| formula | space group | case | method | volume [Å³/atom] | expt. |
|---|---|---|---|---|---|
| manganese(III) oxide hydroxide | P1, No. 1 | - | PBE+U | 9.8 | MnO(OH) (Pnma): volume = 8.72 Å³/atom (diffraction) |
| 6R-PbI2 | R-3m | - | PBE | 49.7 | volume = 41.84 Å³/atom (diffraction) |
| BRh3Sc | P3m1, No. 156 | no spin | r2SCAN | 14.0 | BRh3Sc (Pm-3m): volume = 13.56 Å³/atom (diffraction) |
| NaSbSe2 | C2/c, No. 15 | - | PBE | 27.9 | - |
| Ag2CuMg3Pr3 | P-62m, No. 189 | - | PBE | 25.0 | - |
| BaPdS2 | Cmcm, No. 63 | - | r2SCAN | 25.9 | - |
| K3U4O12 | P4/nmm | - | r2SCAN+U | 16.4 | - |
| Li2MgNi2O5 | Cm, No. 8 | - | r2SCAN | 8.4 | - |
| CoP2 | P21/c | - | r2SCAN | 12.9 | - |
| Ag3BaFS2 | P-6m2, No. 187 | - | r2SCAN | 22.1 | - |
| cadmium indium oxide | P4_122, No. 91 | no spin | r2SCAN | 13.8 | CdIn2O4 (Fd-3m): volume = 13.75 Å³/atom (diffraction) |
| Ba3NiCmO6 | R-3c, No. 167 | - | r2SCAN | 16.1 | - |
| AgAsLi2Se4 | I-42m, No. 121 | - | r2SCAN | 24.2 | - |
| LaMg2O6Ru | R-3, No. 148 | - | r2SCAN+rVV10 | 13.1 | - |
| AgCl6FeRb2 | R-3m, No. 166 | - | r2SCAN+rVV10 | 26.1 | - |
| N3PSi | C2/m, No. 12 | - | r2SCAN | 8.4 | - |